DFT results

PET-MAD-S 1.6 (machine-learned potential) gives W4Mo3 (space group Fmm2) (+1% uniaxial strain along [010]) an elastic strain energy of 1.417 meV atom⁻¹ and a σ (uniaxial, tension positive) of 2.865 GPa.

DFT (LDA) gives Ga3AlPAs3 (space group Amm2) (+1.6% uniaxial strain along [010], other dimensions held) an effective mass of electrons of 0.06 m_0.

DFT-r2SCAN predicts that B1 niobium carbide (at 4.5 GPa) has a N(E) within ~0.2 eV of EF of 0.347 states/eV per atom and a Fermi velocity averaged over the Fermi surface of 8.550 10⁵ m/s.

GW (G0W0 from LDA) gives Cd3SeTe2 (space group P3m1) a calculated band gap of 0.95 eV.

DFT-PBEsol predicts that GaIn2P3 (space group Imm2) has a cell volume per atom of 23.5 Å³ per atom.

DFT-PBE gives Co4RuSi10 (space group C2/m) a min. Co–1NN distance of 2.276 Å and a first-shell Co bond distance (max.) of 2.394 Å.

DFT-PBE predicts that WSnS5 (space group C2) (remark: doubtful: the gap is so narrow that the bands may be inverted) has a hole effective mass mh* harmonically averaged over directions of 0.248 m_0.

DFT-r2SCAN predicts that Si2GeSn (space group P3m1) (+2.4% biaxial strain in the (11-20) plane) has a unit-cell parameter a of 4.092 Å, a c-axis length of 13.88 Å, a crystal density of 4.168 g cm⁻³, a nearest-neighbor distance averaged over all atoms of 2.494 Å, a min. Sn–1NN distance of 2.620 Å and a first-shell Sn bond distance (max.) of 2.739 Å.

DFT-PBEsol gives GaIn2PAs2 (space group Cm) ((001) biaxial strain, ε = +2%) an elastic strain energy of 6.400 meV atom⁻¹ and a direction-averaged in-plane stress σip (positive for tension) of 1.980 GPa.

DFT-PBE predicts that Si3Ge2Sn (space group P3m1) (uniaxial [1-100] strain of -2%) has a unit-cell parameter a of 4.005 Å, a c-axis length of 10.04 Å, a crystal density of 4.092 g cm⁻³, a nearest-neighbor distance averaged over all atoms of 2.442 Å, a min. Ge–1NN distance of 2.401 Å and a first-shell Ge bond distance (max.) of 2.570 Å.

PBE+U gives NiHg2F4 (space group Imma) a cell volume per atom of 17.1 Å³ per atom.

RPBE predicts that 4H-germanium (space group P63/mmc) ((0001) biaxial strain, ε = +2.4%) (remark: doubtful) has an elastic strain energy of 10.75 meV atom⁻¹.

PET-MAD-S 1.6 (machine-learned potential) predicts that PdPtSi2 (space group Pmn21) (uniaxial [100] strain of -2%) has a cell volume per atom of 14.8 Å³ per atom.

WC gives W2C (space group P-31m) a N(E) within ~0.2 eV of EF of 0.578 states/eV per atom.

DFT (LDA) predicts that chlorargyrite (silver chloride) has a cell volume per atom of 19.2 Å³ per atom. Experimentally, AgCl (Fm-3m) has a volume of 21.33 Å³/atom (diffraction).

HSEsol gives ZrBa4O6 (space group R-3c) a calculated band gap of 4.54 eV.

MACE-MPA-0 (machine-learned potential) gives ZrTiN2 (space group P4/mmm) (+0.75% biaxial strain in the (100) plane) a cell volume per atom of 11.2 Å³ per atom.

LDA+U predicts that VCaLiF6 (space group P-31c) (lattice parameters set to LiCaInF6 values) has a largest local magnetic moment (spin contribution) of 1.822 μB.

DFT-r2SCAN predicts that PbAg2SiO4 (space group P-3m1) (at 4 GPa) has a cell volume per atom of 14.2 Å³ per atom.

rev-vdW-DF2 predicts that Bi2SbGaTe6 (space group Cm) ((100) biaxial strain, ε = +0.5%) has a first-shell Bi bond distance (max.) of 3.299 Å and a strain along the (100) plane normal of -0.595 %.

DFT (LDA) gives WRuTiN3 (space group Pm) (remark: doubtful: it includes the strain energy of another functional's geometry) an E_form of -0.79 eV/atom.

PBE+D3(BJ) gives Cd2SeTe (space group P3m1) (remark: doubtful: it includes the strain energy of another functional's geometry) an E_form of -0.43 eV/atom.

GFN1-xTB (tight binding) gives GeSi2 (space group P-3m1) (+3.6% biaxial strain in the (0001) plane) a cell volume per atom of 23.9 Å³ per atom.

PET-OMat-S (machine-learned potential) predicts that Co3Pd3FeMn (space group P2/m) ((010) biaxial strain, ε = +1.5%) has a cell volume per atom of 13.3 Å³ per atom.

DFT-PBEsol predicts that Ga2Sc3N5 (space group I4/mmm) ((100) biaxial strain, ε = +2%) has an elastic strain energy of 12.07 meV atom⁻¹ and a direction-averaged in-plane stress σip (positive for tension) of 9.112 GPa.

PET-MAD-S 1.6 (machine-learned potential) predicts that InBN2 (space group Pmm2) (remark: doubtful: it includes the strain energy of another functional's geometry) has an E_form of -0.05 eV/atom.

DFT-PBE gives Sr2SbNbO6 (space group Pmm2) a cell volume per atom of 16.9 Å³ per atom.

rev-vdW-DF2 gives GeBiSbS4 (space group R3m) ((0001) biaxial strain, ε = +2%) (remark: doubtful: the gap is so narrow that the bands may be inverted) a hole effective mass mh* harmonically averaged over directions of 0.798 m_0.

DFT-r2SCAN gives Pd2CuAgNi2 (space group Amm2) (remark: doubtful: it includes the strain energy of another functional's geometry) an E_form of 0.32 eV/atom.

SevenNet-0 (machine-learned potential) predicts that Al3ScLa2O9 (space group Cmmm) has a softest optical mode frequency at q = 0 (negative if unstable) of -230.9 cm-1.

PW91 gives Ta2Nb2CuAgAl10 (space group I4/mmm) (+3% biaxial strain in the (001) plane, other dimensions held) (remark: doubtful: the average over energy may be far from the value at the Fermi level itself, and can even change the other way) a N(E) within ~0.4 eV of EF of 0.608 states/eV per atom.

DFT-r2SCAN predicts that VW2HfSi4 (space group Pm) has an average distance from the V site to its 7 nearest neighbors of 2.592 Å.